{"formula": "Fe2PtPd", "sg": "P4/mmm", "case": "no spin", "xc": "DFT-PBE", "lattice parameter along the a axis [Å]": 2.652, "lattice parameter c [Å]": 7.355, "crystallographic density Dx [g/cm³]": 13.27, "mean NN distance [Å]": 2.623}
{"formula": "GdScO3", "sg": "Pnma", "case": "-0.5% biaxial strain in the (001) plane", "xc": "SevenNet-0 (machine-learned potential)", "mean atomic volume [Å³/atom]": 13, "lab value": "unstrained GdScO3 (Pnma): volume 12.47 Å³/atom (diffraction)"}
{"formula": "Mg7PbSe6Te2", "sg": "Amm2", "case": "+1.2% uniaxial strain along [001]", "xc": "HSE06@PBE", "theoretical energy band gap [eV]": 2.4}
{"formula": "TiGeSi2O8", "sg": "Immm", "xc": "MACE-MPA-0 (machine-learned potential)", "remark": "without LO-TO splitting", "highest Γ-point phonon frequency [cm-1]": 864}